Simulation summary

compound & symmetry & system & experiment & method & result \\
\hline
tetragonal Co4Al3Si & P4/mmm, #123 & pressurized to 10 GPa & - & DFT-r2SCAN & magnetic moment per atom 0.18 μ_B/atom \\
RhSn2 & Fm-3m & - & RhSn2 (I4/mcm): volume 19.37 Å³/atom (diffraction) & DFT-r2SCAN & volume per atom 21.3 Å³/atom \\